As measured, Mg2V2O7 (P-1) has a formation enthalpy of -2835 kJ/mol (298 K, Kubaschewski's thermochemical tables). alpha-magnesium pyrovanadate [P2$_{1}$/c, monoclinic] was studied in HSE06, where its formation energy from the elements equals -2.64 eV per atom.
Ca4Hg3Bi [I4/mmm] was studied in r2SCAN, where its formation energy from the elements equals -0.72 eV per atom.
Within r2SCAN, monoclinic Ta$_{2}$ZrN$_{4}$ [C2/m, monoclinic] is found to have a formation energy from the elements of -1.43 eV per atom.
Experimentally, NaTl (Fd-3m) has a formation enthalpy of -37.6 kJ/mol (B32). Within r2SCAN, NaTl [Fd-3m] is found to have a formation energy from the elements of -0.17 eV per atom.
rhombohedral W$_{2}$Ti$_{2}$C$_{3}$ [R-3m, rhombohedral] was studied in r2SCAN, where its formation energy from the elements equals -0.64 eV per atom.
tetragonal Bi$_{2}$TlTe [P4/mmm, tetragonal] was studied in r2SCAN+rVV10, where its formation energy from the elements equals -0.07 eV per atom.
Within PBEsol, tetragonal Hf$_{4}$MgN$_{5}$ [I4/m, tetragonal] is found to have a formation energy from the elements of -1.78 eV per atom.
trigonal Pt$_{2}$HgTe$_{3}$ [P-3m1, trigonal] was studied in r2SCAN+rVV10, where its formation energy from the elements equals -0.39 eV per atom.
Experiment gives Nb2C (α, orthorhombic) a formation enthalpy of -186.3 kJ/mol, or -0.6436 eV/atom. Within r2SCAN, α-niobium hemicarbide [Pnma, orthorhombic] is found to have a formation energy from the elements of -0.59 eV per atom.
Within HSE06, monoclinic LaSr$_{2}$SbO$_{6}$ [P2$_{1}$/c, monoclinic] is found to have a formation energy from the elements of -2.67 eV per atom.
cubic Nd$_{6}$CaSe$_{8}$ [Fm-3m, cubic] was studied in r2SCAN, where its formation energy from the elements equals -2.19 eV per atom.
tetragonal ZnPt$_{5}$As [P4/mmm, tetragonal] was studied in r2SCAN, where its formation energy from the elements equals -0.35 eV per atom.
Within HSEsol, orthorhombic ordered CdSe$_{0.25}$S$_{0.75}$ [Pmn2$_{1}$, orthorhombic] is found to have a formation energy from the elements of -0.75 eV per atom.
Within HSE06, Ho5Pt2Te2 [Cmcm] is found to have a formation energy from the elements of -1.23 eV per atom.
In the lab, GaCo (B2, Pm-3m) shows a formation enthalpy of -71 kJ/mol. monoclinic GaCo [P2$_{1}$, monoclinic] was studied in r2SCAN, where its formation energy from the elements equals -0.10 eV per atom.
ErCoAl3 [Pnma] was studied in r2SCAN, where its formation energy from the elements equals -0.52 eV per atom.
Within r2SCAN, tetragonal Y$_{2}$GeS [I4$_{1}$/amd, tetragonal] is found to have a formation energy from the elements of -1.74 eV per atom.
orthorhombic Ga$_{2}$SrSe$_{2}$S$_{2}$ [Fddd, orthorhombic] was studied in r2SCAN+rVV10, where its formation energy from the elements equals -1.31 eV per atom.
Within r2SCAN, cubic ZnNiSb [F-43m, cubic] is found to have a formation energy from the elements of -0.24 eV per atom.
Within vdW-DF-cx, rhombohedral GeSbTe$_{3}$ [R3m, rhombohedral] is found to have a formation energy from the elements of -0.08 eV per atom.
Within r2SCAN, cubic AgCu$_{4}$Hf [F-43m, cubic] is found to have a formation energy from the elements of -0.15 eV per atom.
Within r2SCANh, monoclinic TaBiCaO$_{5}$ [P2$_{1}$, monoclinic] is found to have a formation energy from the elements of -2.66 eV per atom.
Within HSE06, triclinic Al$_{3}$BN$_{4}$ [P1, triclinic] (spin-paired calculation) is found to have a formation energy from the elements of -1.25 eV per atom.
orthorhombic ZnHo$_{6}$Se$_{4}$ [Cmcm, orthorhombic] was studied in r2SCAN+rVV10, where its formation energy from the elements equals -1.54 eV per atom.